With PBE, we obtain for the (0001) surface plane of hcp Mg in P6_3/mmc (15.5 Å slab) an average DOS within approximately ±0.2 eV of the Fermi level of 0.420 states/eV per atom.

Calculations on the (110) surface plane of half-Heusler BiPtY (7.2 Å slab) with PBE yield an electron work function of 3.7 eV.

Calculations on a 2D form of Sn3S2Se4 in Cm (2 monolayers) with PBE+D3(BJ) yield a calculated Eg of 0.7 eV.

With LAK, we obtain for the (10-11) surface of BaCd2P2 in P-3m1 (10.3 Å film) a calculated Eg of 1.7 eV. Experiment gives bulk BaCd2P2 (P-3m1) a band gap of 1.46 eV (powder, photoluminescence).

With r2SCAN, we obtain for the (0001) surface plane of β-Sn3N4 (8.6 Å slab) an E_vac − E_VBM of 5.9 eV. When Sn3N4 (Fd-3m) is measured, the ionisation energy is 5.9 eV (film).

Calculations on Ni2AsBi in P-6m2 with PET-OMat-S (machine-learned potential) yield a formation energy of -0.1 eV/atom.

With PBEsol, we obtain for the (10-10) surface plane of MoN in P6_3/mmc (7.4 Å slab) an electron work function of 4.8 eV. When MoN (phase not stated) is measured, the work function is 5.33 eV (capacitor top electrode material).

With PBEsol, we obtain for neutral O_{i} in NbTiC2 in P4/mmm (32-site supercell) a maximum displacement of a host atom from its unrelaxed position of 0.293 angstrom.

Calculations on B3 ZnO with PBE yield a lattice parameter a of 4.629 angstrom. In experiments on ZnO (F-43m), a = 4.47 Å (zinc-blende).

With r2SCAN, we obtain for a neutral B vacancy in Re2AlB2 in Cmmm (25-atom cell, from the pure elements) an energy of formation of -1.0 eV.

With PBE, we obtain for Al4CuAu in I422 an average DOS within approximately ±0.2 eV of the Fermi level of 0.358 states/eV per atom.

Calculations on SnCa3Te4 in Pm-3m with PBEsol (remark: doubtful) yield an alloy formation enthalpy from the Fm-3m parent compounds SnTe and CaTe of 18.85 meV atom⁻¹.